Simulation summary

Co7W (P-6m2, No. 187)
functional: r²SCAN
volume: 11.1 Å3/atom

TaCu2TlS4 (Ama2, No. 40)
functional: r2SCANh
formation energy per atom: -0.80 eV per atom

Al2Ga4O9 (P-1, No. 2)
functional: a fit to the RPA's screening (on r2SCAN's bands)
range-separation parameter: 1.45 Å⁻¹

K2FeO4 (Pnma)
functional: derived from the RPA on the spins' coupling (on r2SCAN+U's orbitals)
ΔE_RPA = E(FM) − E(lowest antiparallel order): 5 meV per magnetic atom

V4Si4O13 (P-1)
functional: r2SCAN+U+rVV10
bulk modulus K: 129 GPa

ZnGa2SiP4 (I-42m)
functional: r²SCAN
formation energy per atom: -0.46 eV per atom

Ta3K4O10 (I4/mmm, No. 139)
functional: r²SCAN
bulk modulus K: 121 GPa

Al6Co5 (P-3m1, No. 164)
functional: r²SCAN
formation energy per atom: -0.45 eV per atom

PtCs2H6 (Fm-3m, No. 225)
functional: HSE
calculated VBM–CBM gap: 4.89 eV

Mn2Sn3O8 (C2/m)
functional: r²SCAN
site magnetic moment (max.): 4.09 μ_B
magnetisation μ0M: 0.00 T
energy change from FM to the most stable non-FM ordering: -3 meV per magnetic atom

InCuSiTe4 (I-4, No. 82)
functional: HSE
calculated VBM–CBM gap: 1.54 eV

ScKSiO4 (P31c, No. 159), (10-10)-oriented surface
functional: r²SCAN
surface energy per unit area: 0.82 J/m^2

Sc5Te2 (Cmcm), no spin
functional: r²SCAN
mass density: 4.95 g/cm^3
cohesive energy: 4.27 eV per atom
DOS at EF: 0.998 per eV per atom

Co2Ni3Se8 (C2/m, No. 12)
functional: r²SCAN
formation energy per atom: -0.33 eV per atom

Ga4HgAs4Se (R3m, No. 160)
functional: r2SCAN+rVV10
mass density: 6.05 g/cm^3
E_compound − E_competing phases: 17 meV per atom
cohesive energy: 3.18 eV per atom

orthorhombic MoCaO3
functional: HSE
magnetic moment per atom: 0.00 μB/atom

chalcopyrite ZnGeSb2, (102)-oriented surface
functional: r²SCAN
surface energy per unit area: 0.61 J/m^2

Mg6Ni (P-1), (100) surface, no spin
functional: r²SCAN
WF: 3.58 eV

gadolinium scandate (GdScO3) (Pnma, No. 62)
functional: HSE
volume: 12.5 Å3/atom
measured: volume = 12.47 Å³/atom (diffraction)

CdSbAs (C2, No. 5)
functional: G0W0 with spin-orbit coupling
calculated VBM–CBM gap: 0.59 eV

CaKBO3 (C2/c, No. 15)
functional: AFQMC on cohesion (with the RPA's size correction)
atomisation energy per atom calculated with AFQMC: 5.62 eV per atom
correlation share of E_coh: 29 %

ZnSiN2 (I-42d)
functional: r²SCAN
bulk modulus K: 217 GPa

PtFeSr4O8 (Cmmm, No. 65)
functional: HSE
site magnetic moment (max.): 3.31 μ_B
magnetisation μ0M: 0.00 T
energy change from FM to the most stable non-FM ordering: -12 meV per magnetic atom

VTiS3 (P2_1/m, No. 11)
functional: r²SCAN
magnetic moment per atom: 0.00 μB/atom

Mn3As2 (C2/m, No. 12)
functional: r²SCAN
remark: the magnetic order is undecided
site magnetic moment (max.): 4.09 μ_B
magnetisation μ0M: 0.00 T
magnitude of the spin polarization at the Fermi level: 0.00 %
energy change from FM to the most stable non-FM ordering: -109 meV per magnetic atom

grattarolaite (Fe3O7P)
functional: spin-polarised G0W0@HSE06
energy of the lowest unoccupied d state relative to the CBM (G0W0 on HSE06): 0.00 eV

full-Heusler TiCo2Ge
functional: r²SCAN
magnetic moment per atom: 0.50 μB/atom
measured: saturation moment per atom = 0.4975 μB (polycrystal, 2 K, SQUID-VSM saturation magnetization)

CrVO3 (R3c)
functional: r2SCAN+U
remark: the magnetic order is undecided
magnetic moment per atom: 0.00 μB/atom

MnCd2Te3 (P3m1, No. 156)
functional: r²SCAN
volume: 34.0 Å3/atom

PbFCl-type barium fluorobromide
functional: diffusion Monte Carlo on cohesion (with LDA's fixed nodes, against r2SCAN)
ΔE_coh (DMC − DFT): 0.02 eV per atom

Y3Ni2Si2 (Immm)
functional: r²SCAN
formation energy per atom: -0.73 eV per atom

GaNi2Gd (Pmma, No. 51)
functional: r²SCAN
mass density: 8.79 g/cm^3
E_compound − E_competing phases: -1 meV per atom
cohesive energy: 4.57 eV per atom
DOS at EF: 0.45 per eV per atom